First-principles data

formula & symmetry & system & theory & result & experiment \\
\hline
zirconium manganese oxide (Zr3MnO) & Pm-3m, #221 & - & PET-OMat-S (machine-learned potential) & lowest Γ-point phonon frequency excluding acoustic modes (imaginary reported as negative) 139.7 cm-1 & - \\
Mg4TeS2Se & Pmm2, #25 & - & optB88-vdW & bulk modulus B_0 48 GPa & - \\
Al2PBi & I-42d & -3% uniaxial strain along [001] & hybrid DFT (HSE06) & calculated E_gap 1.3 eV & - \\
rutile GeO2 & P42/mnm & - & AM05 & calculated lowest direct band-gap energy E_dir 1.653 eV & band gap = 4.68 eV (rutile, 10 K, optical absorption) \\